Calculated properties

compound, symmetry, case, lab value, method, remark, result
LiLuO2 (lithium lutetium oxide), P2_1/c, compare: structure, -, RPBE, -, volume calculated with the RPBE functional 11.09 Å³/atom; RPBE formation energy -2.685 eV/atom
delafossite CuNdO2, -, compare: mixture, volume 16.99 Å³/atom (diffraction), RPBE, 4f levels left out, volume calculated with the RPBE functional 18.07 Å³/atom; RPBE formation energy -2.127 eV/atom
NaYS2, R-3m, compare: mixture, "volume 22.49 Å³/atom (302 K, diffraction)", RPBE, -, volume calculated with the RPBE functional 23.90 Å³/atom; RPBE formation energy -1.820 eV/atom
η-carbide Ni3W3C, -, compare: mixture, -, RPBE, -, volume calculated with the RPBE functional 12.35 Å³/atom; RPBE formation energy -0.019 eV/atom
platinic oxide (PtO2), R-3m, compare: structure, PtO2 (phase not stated): formation enthalpy -134 kJ/mol (298 K), RPBE, -, volume calculated with the RPBE functional 16.46 Å³/atom; RPBE formation energy -0.368 eV/atom
Sr(OH)F·H2O, Pmc2_1, compare: mixture, -, RPBE, -, volume calculated with the RPBE functional 11.34 Å³/atom; RPBE formation energy -1.790 eV/atom
magnesium carbodiimide (MgCN2), R-3m, compare: mixture, "formation enthalpy -61 kcal/mol, or -0.661 eV/atom (298 K)", RPBE, -, volume calculated with the RPBE functional 11.63 Å³/atom; RPBE formation energy -0.493 eV/atom
Ba2FeC6N6, P-3, compare: mixture, -, RPBE, -, volume calculated with the RPBE functional 20.51 Å³/atom; RPBE formation energy -0.333 eV/atom
intermetallic NbBe3, R-3m, compare: elements, -, RPBE, -, volume calculated with the RPBE functional 10.74 Å³/atom; RPBE formation energy -0.235 eV/atom
CrCs3O4F, I4/mcm, compare: mixture, -, RPBE, -, volume calculated with the RPBE functional 25.88 Å³/atom; RPBE formation energy -2.086 eV/atom
intermetallic YCoGa5, P4/mmm, compare: unasked, -, RPBE, -, volume calculated with the RPBE functional 18.01 Å³/atom; RPBE formation energy -0.436 eV/atom
intermetallic GdGaAl, P-6m2, compare: mixture, -, RPBE, -, volume calculated with the RPBE functional 22.66 Å³/atom; RPBE formation energy -0.548 eV/atom; maximum local magnetic moment (RPBE) 7.07 μB
Cr5As3, Pnma, compare: mixture, -, RPBE, -, volume calculated with the RPBE functional 14.67 Å³/atom; RPBE formation energy -0.007 eV/atom; maximum local magnetic moment (RPBE) 2.86 μB
intermetallic YMgPd2, Fm-3m, compare: mixture, -, RPBE, -, volume calculated with the RPBE functional 19.96 Å³/atom; RPBE formation energy -0.791 eV/atom
MnBaON, P4/nmm, compare: mixture, -, RPBE, -, volume calculated with the RPBE functional 15.62 Å³/atom; RPBE formation energy -1.233 eV/atom; maximum local magnetic moment (RPBE) 3.07 μB
NaVWO6, P3, compare: mixture, -, RPBE, -, volume calculated with the RPBE functional 13.96 Å³/atom; RPBE formation energy -2.089 eV/atom
Ti2FeRh5B2 (titanium iron rhodium boride), P4/mbm, compare: mixture, -, RPBE, -, volume calculated with the RPBE functional 12.97 Å³/atom; RPBE formation energy -0.582 eV/atom; maximum local magnetic moment (RPBE) 3.16 μB
Na2LiAlH6, Fm-3m, compare: elements, -, RPBE, -, volume calculated with the RPBE functional 10.41 Å³/atom; RPBE formation energy -0.163 eV/atom
NaLuS2, R-3m, compare: mixture, "volume 21.49 Å³/atom (293 K, diffraction)", RPBE, -, volume calculated with the RPBE functional 22.97 Å³/atom; RPBE formation energy -1.769 eV/atom
AcAuN (actinium gold nitride), C2/m, compare: mixture, -, RPBE, -, volume calculated with the RPBE functional 23.42 Å³/atom; RPBE formation energy -0.646 eV/atom
Li3DyS3 (lithium dysprosium sulfide), Pm, compare: mixture, -, RPBE, 4f levels left out, volume calculated with the RPBE functional 20.47 Å³/atom; RPBE formation energy -1.564 eV/atom
Ni2NaGeO6, C2/m, compare: mixture, -, RPBE, -, volume calculated with the RPBE functional 12.80 Å³/atom; RPBE formation energy -1.075 eV/atom; maximum local magnetic moment (RPBE) 0.38 μB
Cs2LiScBr6 (cesium lithium scandium bromide), Fm-3m, compare: structure, -, RPBE, -, volume calculated with the RPBE functional 36.48 Å³/atom; RPBE formation energy -1.726 eV/atom
CaNi3O6 (calcium nickel oxide), C2/m, compare: mixture, -, RPBE, -, volume calculated with the RPBE functional 12.30 Å³/atom; RPBE formation energy -1.104 eV/atom; maximum local magnetic moment (RPBE) 0.86 μB